PET-MAD-S 1.6 (machine-learned potential) run on B2Al3P4As (space group R3m) (remark: without LO-TO splitting) finished: highest zone-center phonon frequency = 707 cm-1
PET-MAD-S 1.6 (machine-learned potential) run on layered LiCoO2 (space group R-3m), -1% biaxial strain in the (11-20) plane (remark: without LO-TO splitting) finished: highest zone-center phonon frequency = 605 cm-1; vs experiment: unstrained LiCoO2 (rhombohedral layered, R-3m): highest zone-centre phonon = 595 cm⁻¹ (Raman spectroscopy)
GGA-PBE run on Na2HCl (space group R-3m) (remark: without LO-TO splitting) finished: highest zone-center phonon frequency = 650 cm-1
Stillinger-Weber (force field) run on Cd2Zn2S3Se (space group P3m1) (remark: without LO-TO splitting) finished: highest zone-center phonon frequency = 430 cm-1
MACE-MPA-0 (machine-learned potential) run on NbNiAl2 (space group I-4m2) (remark: without LO-TO splitting) finished: highest zone-center phonon frequency = 354 cm-1
GGA-PBEsol run on Zr4CAs4 (space group I4/mmm), -3.6% biaxial (001) strain at constant perpendicular cell length (remark: without LO-TO splitting) finished: highest zone-center phonon frequency = 478 cm-1
revPBE run on RuIr (space group P4/mmm), under +2.25% shear between [001] and [110] (remark: without LO-TO splitting) finished: highest zone-center phonon frequency = 174 cm-1
GGA-PBE run on SnHfO4 (space group Cmmm) (remark: without LO-TO splitting) finished: highest zone-center phonon frequency = 738 cm-1